DFT results

Nb$_5$TaZr$_2$O$_{12}$ (P1, #1) was studied in r2SCAN+D3(BJ)-ATM (remark: doubtful), where its electron effective mass equals 2.38 m_0.
Lu$_2$LaCs$_3$S$_6$ (Cm, #8) was studied in PBEsol (remark: doubtful), where its directionally averaged hole effective mass (harmonic mean) equals 0.725 m_0.
Ti3Ir2Pt (P4/mmm) (+2.4% biaxial strain in the (001) plane, other dimensions held) was studied in r2SCAN, where its N(E) within ~0.2 eV of E$_F$ equals 1.028 states/eV per atom, its strain energy equals 26.47 meV/atom and its direction-averaged in-plane stress σ$_{ip}$ (positive for tension) equals 10.73 GPa.
CuPt (Pm-3m, #221) was studied in SCAN, where its formation enthalpy equals -0.13 eV/atom.
Within bond-order (force field), zinc-blende CdSe is found to have a V/N of 27.6 A^3/atom. In experiments on CdSe (P63mc), the volume is 28.05 Å³/atom (diffraction).
GaAl$_3$N$_2$PAs (Cm, #8) was studied in HSE06, where its V/N equals 15.4 A^3/atom.
InAuPd$_2$ (P4/mmm, #123) was studied in r2SCAN (remark: without LO-TO splitting), where its highest phonon wavenumber at q = 0 (without LO–TO splitting) equals 179 cm^-1.
Within r2SCAN+D3(BJ)-ATM+SOC, Hf2ZrS6 (Cm) (+2% uniaxial strain along [100], other dimensions held) is found to have a strain energy of 3.820 meV/atom and a σ (uniaxial, tension positive) of 2.695 GPa.
Rh$_5$Ta (P-62m, #189) was studied in PET-MAD-S 1.6 (machine-learned potential) (remark: without LO-TO splitting), where its highest phonon wavenumber at q = 0 (without LO–TO splitting) equals 227 cm^-1.
Within PET-MAD-S 1.6 (machine-learned potential), Au$_3$Lu$_2$Ca (P4/mmm, #123) is found to have a K$_0$ of 71 GPa.
Co2B (I4/mcm) (+0.8% biaxial strain in the (001) plane) was studied in r2SCAN, where its V/N equals 8.7 A^3/atom. As measured, unstrained Co2B (I4/mcm) has a volume of 8.85 Å³/atom (diffraction).
CdHe$_2$SnF$_6$ (Fm-3m, #225) was studied in LDA, where its V/N equals 13.8 A^3/atom.